| Crystal | Space group | System | experiment | Theory | V/N [Å³ per atom] |
|---|---|---|---|---|---|
| NbW2Mo | Imm2 | - | - | PBE | 16 |
| Co3NiSi8 | Cmmm, No. 65 | - | - | GFN1-xTB (tight binding) | 14 |
| TiN | P-6m2, No. 187 | - | TiN (Fm-3m): volume 9.51 Å³/atom (diffraction) | MACE-MPA-0 (machine-learned potential) | 10 |
| ScBiAl2O6 | P-3m1, No. 164 | - | - | PET-OMat-S (machine-learned potential) | 12 |
| Cu3NbS2Te2 | Cmm2 | - | - | PBEsol | 22 |
| MoFe2Al | Fm-3m, No. 225 | - | - | EAM (force field) | 14 |
| In2Al5 | I4/mmm, No. 139 | - | - | PBE | 20 |
| cubic CuCr2O4 | - | -0.75% biaxial strain parallel to (111) | unstrained CuCr2O4 (I41/amd): volume 10.13 Å³/atom (295 K, diffraction) | PET-OMat-S (machine-learned potential) | 11 |